Simulation summary

Ca1 Ge1 Se3, isolated sheet by PBE → density of states within about 0.2 eV of the Fermi level 0.749 states/eV per atom
Al1 Zn1 [#8], +1% biaxial strain in the (001) plane, other dimensions held by PBE → mean distance to the nearest neighbour 2.815 Å, shortest distance from Zn to its first shell of neighbours 2.809 Å, longest distance from Zn to its first shell of neighbours 2.890 Å
Ba3 Hf1 O9 Zr2 [#164] by revTPSS (remark: doubtful: it includes the strain energy of another functional's geometry) → formation energy -3.4 eV per atom
Ag2 Au1 I3 [#63] by vdW-DF-C09 (remark: doubtful: it relaxed to a cell whose proportions differ from the given one's by over 8%) → volume 28 Å³ per atom
ordered Ga$_{0.8}$Al$_{0.2}$P$_{0.2}$As$_{0.8}$ [#8] by HSE06@PBE → calculated smallest direct gap 1.814 eV
zinc-blende Si$_{0.5}$Sn$_{0.5}$ by revTPSS (remark: doubtful: it includes the strain energy of another functional's geometry) → energy relative to the P-3m1 structure -83.47 meV/atom
Al1 O6 Sr2 Ta1 [#123] by PBEsol (remark: doubtful) → hole mass (harmonic mean over directions) 1.254 m_e
Cl3 Hg1 K1 [#221] by vdW-DF-cx → volume 28 Å³ per atom
ordered GaTe$_{0.5}$Se$_{0.5}$ [#186] by rev-vdW-DF2 → formation energy -0.4 eV per atom
Co5 Ir2 Ni1 [#12] by PBEsol → volume 11 Å³ per atom
H2 Lu1 [#225], on the lattice of LaH2 by r2SCAN → calculated band gap 0.0 eV; vs expt.: unstrained H2 Lu1 (cubic fluorite, Fm-3m): band gap 0 eV (metallic, no gap)
K2 Mn1 O9 Si3 [#146] by PBE+U → magnetic moment 0.2 μB per atom
sperrylite (PtAs$_2$) by rev-vdW-DF2 → shear modulus (Hill average) 83.86 GPa, Young's modulus (Hill average) 208.8 GPa, elastic constant C11 291.1 GPa, elastic constant C12 59.09 GPa, elastic constant C44 67.35 GPa, Poisson's ratio (Hill average) 0.245
Cd1 O3 Si1 [#12], -1.5% biaxial strain in the (100) plane by HSE06@PBE → calculated smallest direct gap 3.812 eV; vs expt.: unstrained Cd1 O3 Si1 (P21/c): band gap 5.1 eV (powder, 10 K, synchrotron UV-VUV luminescence excitation edge)
MoNiSi [F-43m] by MACE-MPA-0 (machine-learned potential) → formation energy 0.0 eV per atom
Si1 Ti1 [#65], +1.5% uniaxial strain along [001], other dimensions held by PET-OMat-S (machine-learned potential) → lowest optical phonon at the zone centre (negative if imaginary) 132.1 cm⁻¹
Ag1 As1 Cl1 In1 [#156], -1% biaxial strain in the (0001) plane by LDA (remark: without LO-TO splitting) → highest zone-center phonon 249 cm⁻¹
ordered CdS$_{0.8}$Se$_{0.2}$ [#44], +2.4% uniaxial strain along [001] by Stillinger-Weber (force field) → energy relative to the unstrained cell 3.668 meV/atom, uniaxial stress, positive in tension 1.965 GPa
K [Fm-3m] by r2SCAN → volume 77 Å³ per atom; vs expt.: K (Im-3m): volume 75.62 Å³/atom (diffraction)
WMoS4 [P-6m2], +1.5% uniaxial strain along [0001] by LDA (remark: without LO-TO splitting) → highest zone-center phonon 473 cm⁻¹
Cl2 Sr1 [#58], on the lattice of CaCl2 by GW (G0W0 from PBE) → calculated smallest direct gap 8.150 eV; vs expt.: unstrained Cl2 Sr1 (Fm-3m): band gap 7.5 eV
Hf1 S2 Se2 Sn1 [#6], +1.6% biaxial strain in the (100) plane by vdW-DF → calculated band gap 0.0 eV
CdI2-type HfS$_2$, +1.12% shear strain between [1-100] and [11-20] by optB88-vdW → calculated smallest direct gap 1.942 eV
Al1 Li3 Sr1 Te4 [#215], -1% biaxial strain in the (001) plane by LDA → electron effective mass 0.30 electron masses